Calculated properties

CrFe$_2$Pd$_8$ [C2/m, no. 12] / HSE06 (remark: not the ground state; doubtful: it includes the strain energy of another functional's geometry) / formation energy: -0.3 eV per atom
LaPTe, thin (010)-oriented layer, about 8 Å thick (on the ordered crystal's own axes), with Se for the outermost Te / HISS+SOC / E$_{vac}$ − E$_{CBM}$: 4.0 eV
In$_2$Al$_3$PAs$_4$ [Cm, no. 8] / HSE06 / calculated direct band gap: 1.824 eV
Ir$_3$NiSi$_2$ [P$\bar{4}$m2, no. 115], neutral Ir vacancy (V$_\text{Ir}$) (site 3 of 3), 24-atom cell, from the pure elements / HSE06 (remark: doubtful: it includes the strain energy of another functional's geometry) / defect formation energy: 2.1 eV
Pd$_6$NiAl$_2$ [Fmmm, no. 69] / HSE06 / calculated bandgap: 0.0 eV
Ti4NiCu [P4/mmm] / r²SCAN / a-axis lattice constant: 2.958 angstrom / lattice constant c: 10.17 angstrom / density: 5.856 g/cm3 / mean distance to the closest neighbouring atom: 2.645 angstrom / Cu–neighbour distance averaged over the 12 closest atoms: 2.780 angstrom
AgVF$_6$ [C2/m, no. 12], neutral vanadium vacancy (Vac$_\text{V}$), 32-atom cell / DD-RSH-CAM (remark: doubtful: the run may have ended in a false, metastable or unconverged electronic or spin state) / calculated largest eigenvalue gap in the neighborhood of the Fermi level: 3.270 eV / calculated energy separation between the highest filled and lowest empty states: 3.270 eV / total magnetization of the cell: 3 μB / largest on-site spin moment: 0.840 μB
Zr2CrWTa4C8 [P-1] / r²SCAN / formation energy: -0.6 eV per atom
CuAlTe2 [I-42d], Mo substituting for Al, 1 in 8 / optB88-vdW / total magnetization of the cell: 1 μB / largest on-site spin moment: 0.875 μB
MgTa2O6 [P42/mnm], Sb substituting for Mg, 1 in 4 / optB88-vdW / calculated largest eigenvalue gap in the neighborhood of the Fermi level: 1.671 eV / calculated energy separation between the highest filled and lowest empty states: 0.000 eV; vs experiment: MgTa2O6 (P42/mnm): optical gap = 4.28 eV (at an unstated temperature, from the absorption edge in transmission, on a single crystal)
CaMnSb$_2$ [P4/nmm, no. 129], (100) face, 10.7 Å film / rev-vdW-DF2 (remark: not the ground state) / magnetic moment: 0.6 μB/atom
Au$_3$Ag$_5$ [I$\bar{4}$m2, no. 119] / PBEsol / mean atomic volume: 17 Å³/atom
CaGa4O7 [C2/c], Mo substituting for Ga (site 2 of 2), 1 in 16 / r²SCAN / calculated largest eigenvalue gap in the neighborhood of the Fermi level: 2.841 eV / calculated energy separation between the highest filled and lowest empty states: 0.156 eV
Ba$_2$PtAl [R3m, no. 160], (11$\bar{2}$0) face, 4.4 Å film / LDA (remark: doubtful) / average DOS within approximately ±0.2 eV of the Fermi level: 0.606 states/eV per atom
Ru$_2$Rh$_3$CoAl$_6$ [I4/mmm, no. 139] / rev-vdW-DF2 (remark: doubtful) / average DOS within approximately ±0.4 eV of the Fermi level: 0.292 states/eV per atom
SrMg$_2$O$_3$ [Immm, no. 71], (100) face, 6.7 Å film / HISS+SOC / VBM depth below vacuum: 5.9 eV
VIr$_3$ [P6$_3$/mmc, no. 194], (0001) face, 4.3 Å film / r²SCAN / average DOS within approximately ±0.2 eV of the Fermi level: 1.226 states/eV per atom
PtS [P4$_2$/m, no. 84], Ir on the Pt site (Ir$_\text{Pt}$) (site 1 of 3), 1 in 16 / PBEsol+SOC (remark: doubtful: the moment doesn't fit the electron count, so bands are partly filled on this k-mesh) / total magnetization of the cell: 0.685 μB / largest on-site spin moment: 0.356 μB / largest orbital moment magnitude on any atom: 0.372 μB
Ta$_7$Ni$_6$ [R$\bar{3}$m, no. 166] / HSE06 / calculated bandgap: 0.0 eV
BaFeRhAs$_2$ [I$\bar{4}$m2, no. 119], neutral Fe vacancy (V$_\text{Fe}$), 25-atom cell, from the pure elements / PBEsol / defect formation energy: 0.8 eV
WMo$_5$N$_6$ [R32, no. 155], neutral W vacancy (V$_\text{W}$), 48-atom cell / PBEsol / average DOS within approximately ±0.4 eV of the Fermi level: 0.487 states/eV per atom
Ag$_2$HgGeS$_2$Te$_2$ [Fmm2, no. 42] / PBEsol / a-axis lattice constant: 8.309 angstrom / unit-cell parameter b: 8.671 angstrom / lattice constant c: 11.84 angstrom / density: 6.292 g/cm3 / mean distance to the closest neighbouring atom: 2.460 angstrom / min. internuclear distance: 2.276 angstrom
Mg$_4$La$_5$Al [P4/mmm, no. 123], (110) face, 5.5 Å film / BLYP (remark: doubtful: it includes the strain energy of another functional's geometry) / surface energy per unit area: 0.7 J/m2
PbO$_2$ [I4/m, no. 87], (110) face, 15.9 Å film / HSE06 / calculated bandgap: 1.4 eV; vs experiment: bulk PbO2 (β, P42/mnm): optical gap = 1.7 eV